According to r²SCAN, monoclinic MgIrO₄ (P2₁/c) has a formation energy from the elements of -1.46 eV per atom.
At the r²SCAN level, monoclinic CaLa₂CoO₆ (P2₁/c) shows a formation energy from the elements of -2.82 eV per atom.
At the r²SCAN level, V5InC2 (Immm) shows a formation energy from the elements of -0.34 eV per atom.
At the r2SCAN+rVV10 level, Ta2GaC MAX phase (P63/mmc) shows a formation energy from the elements of -0.60 eV per atom.
At the r²SCAN level, Pd6CuSb (C2/m) shows a formation energy from the elements of -0.25 eV per atom.
At the PBEsol level, cubic Pd₆AuZn (Fm-3m) shows a formation energy from the elements of -0.19 eV per atom.
According to r²SCAN, orthorhombic LiCrTi₂N₄ (Imma) has a formation energy from the elements of -1.39 eV per atom.
At the r2SCAN+U level, monoclinic K₂MoF₅ (C2/c) shows a formation energy from the elements of -2.97 eV per atom.
At the r²SCAN level, triclinic AgZn₁₆Si₁₅O₄₈ (P1) shows a formation energy from the elements of -2.31 eV per atom.
According to r2SCAN+rVV10, orthorhombic Ge₃TeSe₂ (Cmc2₁) has a formation energy from the elements of -0.18 eV per atom.
At the optB86b-vdW level, TbGaI (P-3m1) shows a formation energy from the elements of -1.08 eV per atom.
According to HSE06, In11TiW12O48 (Cmmm) has a formation energy from the elements of -1.88 eV per atom.
According to r2SCAN+rVV10, tetragonal BiOSe (I4/mmm) has a formation energy from the elements of -0.88 eV per atom.
At the r²SCAN level, cubic Ra₂HoNbO₆ (Fm-3m) shows a formation energy from the elements of -3.35 eV per atom.
At the r²SCAN level, orthorhombic La₁₂Ni₆O₂₅ (C222) shows a formation energy from the elements of -2.92 eV per atom.
According to r²SCAN, L12 VAl3 (Pm-3m) has a formation energy from the elements of -0.21 eV per atom. In the lab, VAl3 (I4/mmm) shows a formation enthalpy of -111.2 kJ/mol (298 K, calorimetry).
At the r²SCAN level, orthorhombic ScMnGe (Pnma) shows a formation energy from the elements of -0.69 eV per atom.
According to r²SCAN, monoclinic Sr₃WO₆ (tristrontium tungstate) (P2₁/c) has a formation energy from the elements of -3.00 eV per atom.
At the r²SCAN level, tetragonal PrFeSi (P4/nmm) shows a formation energy from the elements of -0.47 eV per atom.
At the r2SCAN+rVV10 level, RuB4 (Pmmn) shows a formation energy from the elements of -0.09 eV per atom.
At the r²SCAN level, cubic PtSi₂ (Fm-3m) shows a formation energy from the elements of -0.43 eV per atom.
According to r²SCAN, cubic In₂Ti₂O₇ (Fd-3m) has a formation energy from the elements of -2.56 eV per atom.
At the r2SCAN+U level, triclinic Li₂Mn₅Si₅O₁₆ (P1) shows a formation energy from the elements of -2.64 eV per atom.
According to r2SCAN+rVV10, orthorhombic Dy₃Au₄Zn₂ (Pnma) has a formation energy from the elements of -0.80 eV per atom.